DFT results

monoclinic tetrahydroxydiboron (H4B2O4) [P21/c] by r²SCAN+D4 -> volume 9 Å³/atom; vs experiment: volume 8.98 Å³/atom (273 K, diffraction)
orthorhombic lanthanum rhodate by HSE06+D3 -> calculated smallest direct gap 2.20 eV; vs experiment: band gap 1.35 eV
Pd2MnSn [Fm-3m] by DFT-HSE06 -> E_f -0.7 eV/atom
Ba5Nb4O15 [P-3m1], on the r2SCAN structure by G0W0@HSE06 -> calculated smallest direct gap 4.84 eV; vs experiment: smallest direct gap 3.9 eV (powder, diffuse reflectance)